- Ni2VTe3 (#11): r2SCAN+rVV10 largest local moment 1.24 μ_B, spontaneous magnetization 0.00 T, spin polarization ratio at the Fermi energy (absolute value) 0.00 %
- Li12Pa3IrSe16 (#1): r2SCAN (remark: the magnetic order is undecided) largest local moment 0.63 μ_B, spontaneous magnetization 0.03 T, energy change from FM to the most stable non-FM ordering -2 meV per magnetic atom
- Sm2MnRhO6 (#2): HSE06 (remark: 4f moments left out) largest local moment 3.28 μ_B, spontaneous magnetization 0.00 T, energy change from FM to the most stable non-FM ordering -3 meV per magnetic atom
- Lu7TiTa8O32 (C2): r2SCANh (remark: the magnetic order is undecided) largest local moment 0.71 μ_B, spontaneous magnetization 0.02 T
- Ca4Fe9O17 (P1): r2SCAN+U+rVV10 largest local moment 3.95 μ_B, spontaneous magnetization 0.47 T, spin polarization ratio at the Fermi energy (absolute value) 100 %, energy change from FM to the most stable non-FM ordering -99 meV per magnetic atom
- NbZn3 (#139): r2SCAN largest local moment 0.38 μ_B, spontaneous magnetization 0.00 T, spin polarization ratio at the Fermi energy (absolute value) 0.00 %, energy change from FM to the most stable non-FM ordering -8.7 meV per magnetic atom
- La2Sc2Ge2O (#139): r2SCAN+rVV10 largest local moment 0.18 μ_B, spontaneous magnetization 0.13 T, spin polarization ratio at the Fermi energy (absolute value) 43 %
- ZrV2Ga4 (#139): r2SCAN+rVV10 largest local moment 1.38 μ_B, spontaneous magnetization 0.00 T, spin polarization ratio at the Fermi energy (absolute value) 0.00 %, energy change from FM to the most stable non-FM ordering -98 meV per magnetic atom
- Ce2Ni5B4 (C2/m): r2SCAN largest local moment 0.64 μ_B, spontaneous magnetization 0.00 T, spin polarization ratio at the Fermi energy (absolute value) 0.00 %, energy change from FM to the most stable non-FM ordering -21 meV per magnetic atom
- Ti15RuS32 (#166): r2SCAN largest local moment 0.88 μ_B, spontaneous magnetization 0.02 T, spin polarization ratio at the Fermi energy (absolute value) 45 %, energy change from FM to the most stable non-FM ordering 12 meV per magnetic atom
- Ta3MoS8 (#194): r2SCAN+rVV10 (remark: the magnetic order is undecided) largest local moment 0.23 μ_B, spontaneous magnetization 0.00 T, spin polarization ratio at the Fermi energy (absolute value) 0.00 %
- EuNiN (#131): r2SCAN largest local moment 6.50 μ_B, spontaneous magnetization 1.50 T, spin polarization ratio at the Fermi energy (absolute value) 91 %
- FeAlTiO5 (#36): r2SCAN+U largest local moment 3.88 μ_B, spontaneous magnetization 0.00 T, energy change from FM to the most stable non-FM ordering -95 meV per magnetic atom
- Mg5VO6 (C2/m): HSE06 largest local moment 2.19 μ_B, energy change from FM to the most stable non-FM ordering -149 meV per magnetic atom
- FeCo6 (#139): r2SCAN largest local moment 3.00 μ_B, spontaneous magnetization 2.15 T, spin polarization ratio at the Fermi energy (absolute value) 68 %, energy change from FM to the most stable non-FM ordering 78 meV per magnetic atom
- monoclinic Gd2MoO6: r2SCAN+U (remark: the magnetic order is undecided) largest local moment 6.84 μ_B, spontaneous magnetization 0.00 T, energy change from FM to the most stable non-FM ordering -2 meV per magnetic atom
- CuMgP2O7 (P-1): r2SCAN+U+rVV10 largest local moment 0.75 μ_B, spontaneous magnetization 0.00 T, energy change from FM to the most stable non-FM ordering -6 meV per magnetic atom
- CoIn8Ga7Sb16 (I-42m): r2SCAN+rVV10 largest local moment 2.04 μ_B, spontaneous magnetization 0.03 T, spin polarization ratio at the Fermi energy (absolute value) 26 %, energy change from FM to the most stable non-FM ordering 46 meV per magnetic atom
- Bi24RuTe23Se24 (#8): r2SCAN+rVV10 (remark: the magnetic order is undecided) largest local moment 0.65 μ_B, spontaneous magnetization 0.01 T, spin polarization ratio at the Fermi energy (absolute value) 3 %, energy change from FM to the most stable non-FM ordering 1 meV per magnetic atom
- mu-Nb6Co7 (#166): r2SCAN (remark: the magnetic order is undecided) largest local moment 1.90 μ_B, spontaneous magnetization 0.00 T, spin polarization ratio at the Fermi energy (absolute value) 0.00 %, energy change from FM to the most stable non-FM ordering -4 meV per magnetic atom
- GdNi2Al (#194): r2SCAN largest local moment 7.05 μ_B, spontaneous magnetization 0.00 T, spin polarization ratio at the Fermi energy (absolute value) 0.00 %, energy change from FM to the most stable non-FM ordering -9 meV per magnetic atom
- YFe2Ge2 (I4/mmm): r2SCAN largest local moment 2.76 μ_B, spontaneous magnetization 0.74 T, spin polarization ratio at the Fermi energy (absolute value) 4 %, energy change from FM to the most stable non-FM ordering 32 meV per magnetic atom
- Sr2CuO3 (#71): r2SCAN largest local moment 0.46 μ_B, spontaneous magnetization 0.00 T, energy change from FM to the most stable non-FM ordering -75 meV per magnetic atom [experimental value: ordered moment = 0.06 μB (orthorhombic chain cuprate, single crystal, for Cu, muon spin rotation and neutron diffraction)]
- Fe3Co3Si2 (#160): r2SCAN+rVV10 largest local moment 2.96 μ_B, spontaneous magnetization 1.49 T, spin polarization ratio at the Fermi energy (absolute value) 100 %, energy change from FM to the most stable non-FM ordering 89 meV per magnetic atom [experimental value: Fe1.5Co1.5Si (alloy, Fm-3m): saturation moment per atom = 1.405 μB (1.8 K, SQUID magnetometry)]
- WMn3B4 (#6): r2SCAN largest local moment 2.54 μ_B, spontaneous magnetization 1.15 T, spin polarization ratio at the Fermi energy (absolute value) 9 %, energy change from FM to the most stable non-FM ordering 75 meV per magnetic atom
- CePt2Au3 (#44): r2SCAN (remark: the magnetic order is undecided) largest local moment 0.91 μ_B, spontaneous magnetization 0.00 T, spin polarization ratio at the Fermi energy (absolute value) 0.00 %
- Yb4Ni2C5 (#25): r2SCAN (remark: the magnetic order is undecided) largest local moment 0.57 μ_B, spontaneous magnetization 0.09 T, spin polarization ratio at the Fermi energy (absolute value) 45 %, energy change from FM to the most stable non-FM ordering -14 meV per magnetic atom
- CoAl2O4 (Fd-3m): r2SCAN largest local moment 2.43 μ_B, spontaneous magnetization 0.00 T, energy change from FM to the most stable non-FM ordering -17 meV per magnetic atom [experimental value: ordered moment = 2.4 μB (spinel, powder, for Co, 1.6 K, zero-field 59Co NMR with measured hyperfine coupling)]
- Ce3Ni2Ge7 (Cmmm): r2SCAN largest local moment 0.93 μ_B, spontaneous magnetization 0.00 T, spin polarization ratio at the Fermi energy (absolute value) 0.00 %, energy change from FM to the most stable non-FM ordering -26 meV per magnetic atom
- NbMnB3 (Cmcm): r2SCAN largest local moment 2.31 μ_B, spontaneous magnetization 0.00 T, spin polarization ratio at the Fermi energy (absolute value) 0.00 %, energy change from FM to the most stable non-FM ordering -18 meV per magnetic atom
- Ta2FeAl3 (#194): r2SCAN largest local moment 2.19 μ_B, spontaneous magnetization 0.00 T, spin polarization ratio at the Fermi energy (absolute value) 0.00 %, energy change from FM to the most stable non-FM ordering -46 meV per magnetic atom
- Na2UO2(BO3) (Cmcm): HSE06 largest local moment 0.76 μ_B, spontaneous magnetization 0.00 T, energy change from FM to the most stable non-FM ordering -1 meV per magnetic atom